[LDA] rhombohedral AuLaO2 (space group R-3m) (remark: without LO-TO splitting): top zone-centre optical mode = 659 cm^-1
[HSE] monoclinic ordered In0.5Ga0.25Al0.25P (space group Pm), uniaxial strain ε = -2% along [010]: cell parameter a = 7.004 Å, lattice constant b = 3.938 Å, unit-cell edge length c = 7.023 Å, volumetric mass density = 4.104 g cm⁻³, average distance from each atom to its closest neighbor = 2.405 Å, shortest center-to-vertex distance in the Al coordination polyhedron = 2.354 Å
[GAM] cubic ordered Mg0.5Zn0.5InF3 (space group Fm-3m): ε(0) = 51.1
[r2SCAN+D3(BJ)] monoclinic ordered BiSeI0.5Br0.5 (space group Pm): volume = 34.0 Å³ per atom
[r²SCAN] monoclinic ordered Mg0.5Hg0.5S (space group C2/m): relative permittivity ε_r (electronic contribution, averaged over directions) = 5.362, mean long-wavelength refractive index = 2.316
[HSEsol] ThCr2Si2-type Ni2LaAs2: volume = 16.4 Å³ per atom
[MACE-MPA-0 (machine-learned potential)] tetragonal Al5Ir4Ti (space group P4/mmm): modulus of rigidity (Hill average) = 93.46 GPa, VRH-averaged elastic modulus E = 244.2 GPa, C11 = 344.6 GPa, C12 = 150.9 GPa, C13 = 174.1 GPa, C33 = 234.8 GPa
[HSE03] tetragonal AlIrTa (space group I4mm): D(E) averaged from about 0.2 eV below to about 0.2 eV above E_F = 0.484 states/eV per atom, Fermi velocity averaged over the Fermi surface = 4.927 10⁵ m/s
[PBEsol+U+SOC] tetragonal RuCeAsO (space group P4/nmm): total magnetic moment per atom = 0.15 Bohr magnetons per atom
[PBEsol+D3(BJ)] orthorhombic Hg2Mg2CsAs3 (space group Pmmm): volume = 24.3 Å³ per atom
[PET-OMat-S (machine-learned potential)] tetragonal Li2KSbS4 (space group I-42m): volume = 24.8 Å³ per atom
[MS0] monoclinic SnTiSe2Te2 (space group C2/m), same cell size and shape as HfSnSe2Te2: D(E) averaged from about 0.2 eV below to about 0.2 eV above E_F = 0.455 states/eV per atom
[HISS] rhombohedral ordered Sn0.6Ge0.2Si0.2 (space group R3m), [1-100], [0001] shear strain component = +5.4%: calculated minimum direct energy gap = 0.231 eV, E(ε) − E(0) = 9.546 meV per atom, shear stress component = 1.956 GPa
[GAM] rhombohedral La4Ba2SO7 (space group R3m), (0001) in-plane biaxial strain of +1.5%: volume = 22.7 Å³ per atom
[PET-MAD-S 1.6 (machine-learned potential)] tetragonal Al2GaN3 (space group I4/mmm), under 10 GPa pressure (remark: without LO-TO splitting): top zone-centre optical mode = 743 cm^-1
[PET-OMat-S (machine-learned potential)] chalcopyrite CdGeP2 (space group I-42d), +0.5% biaxial strain in the (001) plane: volume = 23.2 Å³ per atom; vs measured: unstrained CdGeP2 (I-42d): volume = 22.15 Å³/atom (diffraction)